DFT results

Calculations on FeCoPdNi [Pmmm] (+1.5% uniaxial strain parallel to [010]) with BLYP yield a magnetic moment of 1.4 μB/atom. In experiments on unstrained Fe0.25Co0.25Ni0.25Pd0.25 (alloy, Fm-3m), the saturation moment per atom is 1.458 μB (50 K, isothermal magnetization curve).

Calculations on InGa4ScN6 [P3m1] with MACE-MPA-0 (machine-learned potential) yield an elastic constant C44 of 33.44 GPa.

Calculations on Li2CuTi [P4/mmm] (under 16 GPa) with PBEsol (remark: doubtful) yield a magnetic moment of 0.1 μB/atom.

With PBE, we obtain for HfSn3Se8 [Cmmm] (under 2 GPa) a calculated band gap of 0.0 eV.

Calculations on ZrMnAu [C2/m] (biaxially strained by -3% in the (010) plane) with PBEsol yield a longest distance from Au to its first shell of neighbours of 3.196 Å and a strain normal to the (010) plane of 5.446 %.

Calculations on Al3As2Sb [P3m1] (biaxially strained by -0.5% in the (0001) plane) with r2SCAN yield a volume of 25 Å³/atom.

Calculations on Mg2SbCl [P3m1] with PBEsol yield a lowest optical phonon at the zone centre (negative if imaginary) of 41.91 cm⁻¹.

With SevenNet-0 (machine-learned potential), we obtain for In3Cu5O4 [Cm] (under 2.5 GPa) a volume of 15 Å³/atom.